Calculated properties

Q: What does DFT-PBEsol give for scheelite-type HfGeO4?
A: The cell volume per atom is 10 Å3/atom.
Measurements on it find a volume of 10.34 Å³/atom (diffraction).

Task: estimate the rMS-RPBEl result for Mg2Sc3MnS8 (R-3m) (at 1 GPa).
Answer: magnetization M 0.3 Bohr magnetons per atom

Q: What does hybrid DFT (HSE06) give for VSn4S10 (P-3m1)?
A: The magnetization M is 0.1 Bohr magnetons per atom.

Q: What does PET-OMAD-S (machine-learned potential) give for Hf3AlN2 (Immm) (remark: without LO-TO splitting)?
A: The highest optical phonon frequency at Γ is 518 cm-1.